compound & symmetry & system & experiment & theory & remark & result \\
\hline
NiNb2O6 & C2/m & - & - & r2SCAN & - & Debye temperature from elastic wave velocities 449.8 K \\
SrIrGe₂ (strontium iridium germanide) & R3̄m & +2.25% biaxial strain parallel to (0001), zero out-of-plane strain & - & LDA & - & electronic density of states near the Fermi level (within about 0.2 eV) 0.667 states/eV per atom; ⟨vF⟩ 4.037 10⁵ m/s; strain-induced change in total energy 17.16 meV per atom; direction-averaged in-plane stress σip (positive for tension) 5.793 GPa \\
Cd₄MgSe₃S₂ & C2 & - & - & PBEsol & - & enthalpy of formation -0.7 eV atom⁻¹ \\
BaTeI & Immm & - & - & r2SCAN & - & total (electronic + ionic) dielectric constant 8 \\
Al₂CaSe₃S & Ccc2 & - & - & TPSS & - & effective mass of electrons 0.47 m₀ \\
intermetallic MgRuIrSn & Imm2 & - & - & HSE06 & - & average volume per atom 15 Å^3/atom \\
intermetallic CuGaSn & F4̄3m & - & - & MS-B86bl & - & average volume per atom 19 Å^3/atom \\
zinc-blende AlAs & F-43m & - & electronic permittivity 8.16 (300 K), refractive index 3.1 (zincblende, 300 K) & r2SCAN+D4 & - & ε∞ (isotropic average) 8.173; zero-frequency electronic refractive index (directional average) 2.859; Δn (ne − no) 0.000 \\
Mo₄As₇P & P3m1 & - & - & r2SCAN & - & average volume per atom 19 Å^3/atom \\
Cd₄O₃S & I4̄2m & under an applied pressure of 12 GPa & - & r2SCAN & without LO-TO splitting & top zone-centre optical mode 511 cm^-1 \\
Ba₃In₂O₆ (barium indium oxide) & I4/mmm & (110)-plane biaxial strain: -2% & unstrained Ba3In2O6 (I4/mmm): volume 17.33 Å³/atom (diffraction) & PBEsol & - & average volume per atom 17 Å^3/atom \\
intermetallic TaRuCo & P6₃/mmc & -3% [0001] uniaxial strain & - & HSE06 & - & lowest zone-centre optic mode frequency (negative when imaginary) 90.02 cm^-1 \\
ZrHf₂S₃Se₃ & P3m1 & under an applied pressure of 2 GPa & - & HSE06+D3(BJ) & - & average volume per atom 22 Å^3/atom \\
In₂AsSb & Pmm2 & - & - & r2SCAN & - & enthalpy of formation -0.3 eV atom⁻¹ \\
AlSCl & C2/m & - & AlSCl (orthorhombic): density 1.87 g/cm³ & r2SCAN+D3(BJ) & - & unit cell dimension a 13.63 Å; cell length b 3.644 Å; lattice constant c 6.448 Å; calculated density 2.220 g/cc; average distance from each atom to its closest neighbor 2.155 Å; β (conventional cell) 118.0 degrees \\
intermetallic GdPb₃ & R3̄m & - & - & PBEsol & - & total magnetic moment per atom 1.7 μ_B/atom \\